Compound & Symmetry & Theory & Result & experiment \\
\hline
CuNbO₃ & #12 & DFT-r2SCAN & calculated direct band gap 1.27 eV & smallest direct gap 2.09 eV (powder, diffuse reflectance) \\
SbOF₃ & #217 & r2SCAN+D4 & calculated direct band gap 4.15 eV & - \\
VCl₂·2H₂O & #4 & r2SCAN+rVV10 & calculated direct band gap 2.72 eV & - \\
LiYP₂Se₆ & #163 & DFT-HSE06 & calculated direct band gap 2.69 eV & - \\
Ba₂Sr₂Nb₂O₉ & #164 & r2SCANh & calculated direct band gap 4.35 eV; mass density 5.63 g/cc; signed distance to the hull of all other phases (positive above) 26 meV/atom & - \\
NaLiMoO₄ & #74 & DFT-r2SCAN & calculated direct band gap 4.61 eV & - \\
Cs₂CdS₂ & #72 & DFT-HSE06 & calculated direct band gap 3.33 eV & - \\
K₂S₂O₇ & #5 & DFT-HSE06 & calculated direct band gap 7.07 eV; mass density 2.01 g/cc & K2S2O7 (C2/c): density 2.512 g/cm³ (298 K) \\
LiMgVF₇ & #20 & PBE+U & calculated direct band gap 1.50 eV & - \\
NiCoF₆ & #148 & DFT-HSE06 & calculated direct band gap 2.88 eV; mass density 4.20 g/cc & - \\
NaLiSb₂O₄ & #2 & DFT-r2SCAN & calculated direct band gap 3.46 eV & - \\
LuAcO3 & R-3c & DFT-HSE06 & calculated direct band gap 5.26 eV; mass density 9.73 g/cc & - \\